crystal & symmetry & case & functional & remark & result & measured \\
\hline
Ag2F6RbRh & R-3, no. 148 & +1.6% biaxial strain in the (11-20) plane & DFT-PBEsol & - & energy relative to the unstrained cell 1.055 meV/atom; mean in-plane stress, positive in tension 0.640 GPa & - \\
KSe2Y & P-3m1, no. 164 & on the lattice of YAgSe2 & DFT-PBEsol & - & mean distance to the nearest neighbour 2.794 Å; mean distance from the K site to its 6 nearest neighbours 2.943 Å & - \\
LaNi2Si & R-3m, no. 166 & - & DFT-PBEsol & without LO-TO splitting & highest zone-center phonon frequency 377 cm-1 & - \\
BaNbO6Ta & Cm, no. 8 & - & DFT (LDA) & - & formation energy -3.20 eV/atom & - \\
NiSi4Ti & R-3m, no. 166 & - & DFT-PBEsol & - & lowest optical phonon at the zone centre (negative if imaginary) 157.1 cm⁻¹; resistivity from phonons at 300 K (in the basal plane) 38.71 μΩ cm; resistivity from phonons at 300 K (along c) 21.78 μΩ cm; electron-phonon coupling constant λ 0.276; electrons' mean free path at 300 K 8.127 nm & - \\
AuCoCu & P3m1, no. 156 & +1% biaxial strain in the (11-20) plane & PBEsol+DMFT & - & largest lasting moment of a d shell in the paramagnet 1.548 μB; largest instantaneous moment of a d shell 1.841 μB; mass enhancement of the quasiparticles 6.053 & - \\
ordered Mg0.25Zn0.75Se0.5Te0.5 & P3m1, no. 156 & - & DFT (LDA) & - & formation energy -0.59 eV/atom & - \\
ZnNi2Ga & P4/mmm & - & DFT (r2SCAN) & - & density 8.919 g/cm³; mean distance to the nearest neighbour 2.504 Å; lattice constant a 3.789 Å; lattice constant c 3.275 Å; mean distance from the Zn site to its 12 nearest neighbours 2.562 Å & - \\
barium nickelate & P6_3mc, no. 186 & - & DFT (r2SCAN) & doubtful & volume 13.2 Å³/atom & volume 13.20 Å³/atom (diffraction) \\
Pt3SSe5 & R3, no. 146 & - & HSE06+D3(BJ) & doubtful: it relaxed to a cell whose proportions differ from the given one's by over 8% & density of states within about 0.4 eV of the Fermi level 0.162 states/eV per atom & - \\
C2TaTi2V & Cm, no. 8 & - & PET-OMat-S (machine-learned potential) & - & bulk modulus 173 GPa & - \\
AgCoInPd & Pmmm, no. 47 & - & optB88-vdW & doubtful: it relaxed to a cell whose proportions differ from the given one's by over 8% & volume 16.0 Å³/atom & - \\
nitrogen & C222_1, no. 20 & at 2 GPa & optB88-vdW & - & volume 15.8 Å³/atom & - \\
NP3Sr4 & Cm, no. 8 & - & PET-OMAD-S (machine-learned potential) & - & volume 29.9 Å³/atom & - \\
Fe2Pt2Al & C2/m & - & MACE-MPA-0 (machine-learned potential) & - & shear modulus (Hill average) 59.27 GPa; Young's modulus (Hill average) 160.9 GPa; Poisson's ratio (Hill average) 0.357; longitudinal speed of sound in a polycrystal 4.603 km/s; transverse speed of sound in a polycrystal 2.170 km/s; elastic Debye temperature 302.0 K & - \\
CdB & R-3m & - & DFT (r2SCAN) & - & density of states within about 0.2 eV of the Fermi level 0.272 states/eV per atom; mean Fermi velocity 9.275 10⁵ m/s; Drude plasma energy (mean over directions) 8.123 eV; Drude plasma energy (in the basal plane) 8.270 eV; Drude plasma energy (along c) 7.819 eV; resistivity times mean free path, ρλ (mean over directions) 9.200 10⁻¹⁶ Ω m² & - \\